- CaAgP in P63/mmc: DFT-HSE06 volume per atom 21 Å³/atom [lab value: CaAgP (P-62m): volume 19.93 Å³/atom (diffraction)]
- BAs in P63/mmc: DFT-r2SCAN theoretical density 5.718 g cm⁻³, mean nearest-neighbor separation 2.318 Å, cell parameter a 3.252 Å, lattice parameter c 5.436 Å, d$_{min}$(B–any atom) 2.318 Å [lab value: BAs (F-43m): density 5.22 g/cm³]
- SrCu2SiTe4 in I222: MS2 (remark: doubtful: it includes the strain energy of another functional's geometry) formation energy -0.4 eV atom⁻¹
- Zn$_{3}$STe$_{2}$ in #21: DFT-r2SCAN (remark: without LO-TO splitting) ω$_{max}$(Γ) 261 cm-1
- BiCu$_{2}$LiS$_{4}$ in #121, -1.5% isotropic strain within the (001) plane: DFT-r2SCAN (remark: without LO-TO splitting) ω$_{max}$(Γ) 424 cm-1
- tetragonal PtO: DFT-r2SCAN bulk modulus B 213 GPa
- Pb$_{2}$Lu$_{2}$O$_{7}$ in #227, in the unit cell of Lu$_{2}$Sn$_{2}$O$_{7}$: DFT-PBEsol (remark: without LO-TO splitting) ω$_{max}$(Γ) 700 cm-1
- ZnBeTe$_{2}$ in #122: DFT-r2SCAN formation energy -0.5 eV atom⁻¹
- La2AgNiSb2 in P-6m2: DFT-r2SCAN DOS within ~0.2 eV of E$_{F}$ 0.846 states/eV per atom, unscreened plasma energy averaged over polarisation directions 2.240 eV, unscreened plasma energy in the basal plane 2.496 eV, Drude ħω_p (c-axis component) 1.609 eV, bulk resistivity × MFP, directional mean 22.77 10⁻¹⁶ Ω m², product of resistivity and electron mean free path in the ab plane 19.04 10⁻¹⁶ Ω m²
- Sn$_{5}$S$_{2}$Se$_{2}$Te in #160: DFT-PBEsol volume per atom 26 Å³/atom
- Ag$_{2}$N$_{2}$C$_{2}$SO in #6: DFT (LDA) volume per atom 15 Å³/atom
- AgRhMo$_{6}$ in #200: DFT-PBEsol DOS within ~0.2 eV of E$_{F}$ 1.120 states/eV per atom, shear modulus (VRH average) 61.90 GPa, Young's modulus (Voigt–Reuss–Hill average) 172.2 GPa, stiffness matrix element C11 470.0 GPa, stiffness matrix element C12 158.8 GPa, stiffness matrix element C44 29.62 GPa
- SnCu$_{2}$SiS$_{4}$ in #121: DFT-r2SCAN (remark: without LO-TO splitting) ω$_{max}$(Γ) 493 cm-1
- Y4AsS3 in I4/mmm, on the lattice of Y4SbS3: DFT-HSE06 DOS within ~0.2 eV of E$_{F}$ 0.362 states/eV per atom
- RbIBrCl in #160: r2SCAN+D3(BJ)-ATM volume per atom 35 Å³/atom
- AlIn$_{3}$As$_{2}$Sb$_{2}$ in #35, uniaxial [010] strain of +0.5%: DFT-HSE06 calculated energy gap 0.5 eV